IrMoO5 (Amm2), +1.6% isotropic strain within the (001) plane by PBEsol -> volume 13.3 Å³/atom
MoMnNi2 (Pmmm) by PBEsol (remark: not the ground state) -> volume 11.8 Å³/atom
Ni2Si (Pnma) by PET-OMat-S (machine-learned potential) -> volume 11.0 Å³/atom; vs measured: volume 10.92 Å³/atom (diffraction)
bixbyite-type Al2O3 by PBE -> volume 9.0 Å³/atom; vs measured: Al2O3 (R-3c): volume 8.47 Å³/atom (diffraction)
VTaO4 (P-4m2), 3 GPa by PBEsol -> volume 9.7 Å³/atom
molybdomenite (PbSeO3) by PBE -> volume 16.8 Å³/atom; vs measured: volume 16.00 Å³/atom (diffraction)
Ga3AsP2O12 (C2) by PBEsol -> volume 13.2 Å³/atom
SiO2 (P1) by PW91 -> volume 17.4 Å³/atom; vs measured: volume 14.74 Å³/atom (diffraction)